{"compound": "RaO10", "space_group": "P4/mmm", "method": "rev-vdW-DF2", "N(E) within ~0.4 eV of EF [states/eV per atom]": 0.953}
{"compound": "Fr3RbNa2BiAs", "space_group": "P3m1", "method": "HSE12s", "calculated direct gap Eg,dir [eV]": 0.195}
{"compound": "trigonal Hg2Mn2SeTe3", "space_group": "P3m1", "method": "PBEsol+DMFT", "largest screened d-shell local moment in the paramagnetic phase [μ_B]": 4.375, "largest instantaneous d-shell magnetic moment [μ_B]": 4.424}
{"compound": "tetragonal Ni2PdAl", "space_group": "P4/mmm", "system": "on the lattice of PdPt2Al", "method": "PBEsol+SOC", "net magnetization [μ_B/atom]": 0.17}
{"compound": "monoclinic Li3CrH6", "space_group": "C2/m", "method": "PBEsol", "calculated energy gap [eV]": 1.77}
{"compound": "rhombohedral La3Te4", "space_group": "R-3m", "method": "optB88-vdW", "enthalpy of formation [eV per atom]": -1.54}
{"compound": "orthorhombic TaNb3O8F4", "space_group": "Pmm2", "method": "HSE06", "average volume per atom [Å3/atom]": 15.1}
{"compound": "UPdAl", "space_group": "P-62m", "method": "SevenNet-0 (machine-learned potential)", "Hill shear modulus [GPa]": 21.13, "Young's modulus (Voigt–Reuss–Hill average) [GPa]": 59.22, "stiffness matrix element C11 [GPa]": 111.6, "stiffness matrix element C12 [GPa]": 85.94, "stiffness matrix element C13 [GPa]": 92.84, "stiffness matrix element C33 [GPa]": 150.5}
{"compound": "GdMnSi", "space_group": "P4/nmm", "method": "r2SCAN", "N(E) within ~0.2 eV of EF [states/eV per atom]": 0.602, "degree of spin polarisation around EF [%]": -28.68, "maximum site-projected spin moment [μ_B]": 6.930}
{"compound": "kesterite Ag2ZnSiS4", "system": "-3% biaxial strain in the (001) plane", "method": "HSE06", "unit-cell edge length a [Å]": 5.542, "cell parameter along the c axis [Å]": 10.73, "ρ_calc [g/cm³]": 4.408, "average nearest-neighbor distance ⟨dNN⟩ [Å]": 2.256, "shortest Zn–neighbor distance in the first coordination shell [Å]": 2.344, "maximum first-shell Zn–neighbour separation r_max [Å]": 2.344, "measured": "unstrained Ag2ZnSiS4 (monoclinic, Pc): density = 4.366 g/cm³ (calculated from X-ray cell)"}
{"compound": "orthorhombic magnesium metagermanate", "space_group": "Pbca", "system": "-2.25% biaxial strain in the (001) plane", "method": "rigid-ion Morse (force field)", "remark": "without LO-TO splitting", "maximum zone-center phonon frequency (no LO-TO splitting) [1/cm]": 1040, "measured": "unstrained MgGeO3 (Pbca): highest zone-centre phonon = 903 cm⁻¹ (powder, micro-Raman spectroscopy)"}
{"compound": "orthorhombic Mg3NiO4", "space_group": "Cmmm", "method": "HSE06", "net magnetization [μ_B/atom]": 0.00}